Calculated properties

zinc-blende HgSe [F$\bar{4}$3m, No. 216] was studied in PET-OMat-S (machine-learned potential), where its volume per atom equals 30.8 A^3/atom. In the lab, it shows a volume of 28.15 Å³/atom (diffraction).

NiCo$_4$Fe$_5$ [P4/mmm, No. 123] was studied in DFT-r2SCAN, where its density of states N(E) averaged over approximately E$_F$ ± 0.2 eV equals 0.607 states/eV per atom, its near-E$_F$ spin polarization equals -55.72 % and its maximum spin magnetic moment on a single atom equals 3.129 μ_B.

Lu$_2$BeP$_2$S [P$\bar{6}$m2, No. 187] was studied in WC, where its computed E$_g$ (direct) equals 1.328 eV.

Within DFT-PBEsol, FeMn$_3$Sb$_4$ [P2/m, No. 10] is found to have a density of states N(E) averaged over approximately E$_F$ ± 0.2 eV of 0.880 states/eV per atom, a near-E$_F$ spin polarization of -31.60 % and a maximum spin magnetic moment on a single atom of 3.143 μ_B.